Simulation summary

Compound, Symmetry, Case, experiment, Method, Remark, Calculated E_g [eV]
TaN, P-62m, -, "band gap 0 eV (ε, hexagonal, a metal, no gap)", LDA, -, 0.00
Fe2Pd2Ni5, C2/m, "+3% biaxial strain in the (010) plane, other dimensions held", -, HSE, -, 0.00
L12 Pd3Sn, No. 221, "biaxial ε_∥ = -2%, (001) plane", -, TM, -, 0.00
Hf3Zr3FeBi2, P-62m, -, -, MGGAC, -, 0.00
NiCo2S4, Fd-3m, -, "band gap 0 eV (spinel, metallic, no gap)", r²SCAN, -, 0.00
monoclinic Sr2CaB2Se6, No. 12, -, -, r²SCAN0, -, 3.15
trigonal Cu2ZnO3, No. 164, -, -, LDA, -, 0.00
alpha-PbO2, No. 60, -1.6% axial strain in the [100] direction, "unstrained PbO2 (β, P42/mnm): optical gap 1.7 eV", HSE, -, 0.18
Cd2Al2Se3Te2, P-3m1, -, -, r²SCAN+D3(BJ), -, 1.39
Ge2Sn3ZnO6, P4mm, -, -, r²SCANh, -, 1.42
monoclinic TiZrO4, No. 12, keeping the TiWO4 lattice, "unstrained TiZrO4 (alloy, Pbcn): band gap 3.65 eV (diffuse reflectance at room temperature)", LDA, -, 3.13
hexagonal V4AuAlGe2, No. 187, -, -, HSE, -, 0.00
triclinic C4H5N3Se, No. 2, P = 4.5 GPa, -, HSE06+D3, -, 4.08
tetragonal LaMnNP, No. 129, NM calculation, -, OFR2, -, 0.00
orthorhombic Pb4Sn3S7, No. 44, -, -, r²SCAN, doubtful: the gap is so narrow that the bands may be crossed or inverted, 0.05
trigonal PbCd5Se4Te2, No. 156, -, -, SG4, -, 0.41
orthorhombic Ni8Al2P, No. 71, -, -, GGA-PBEsol, -, 0.00
monoclinic SrGeP2O8, No. 12, "biaxial ε_∥ = +1.2%, (001) plane", -, HSE, -, 6.26
rock-salt GaN, Fm-3m, -, GaN (P63mc): band gap 3.44 eV (direct), DD-RSH-CAM, -, 2.45
orthorhombic C4H4I2ZnN2, No. 74, -, -, sX-LDA, -, 2.43
tetragonal HoLa2O4Cl, No. 123, -, -, HSE, -, 3.70
In5AlNAs5, Cm, -, -, AM05, -, 0.00
Mo16AgAu, C2/m, -1.6% uniaxial strain along [100], -, HSE, -, 0.00
SrPtGe, P213, -, -, rMGGAC, -, 0.00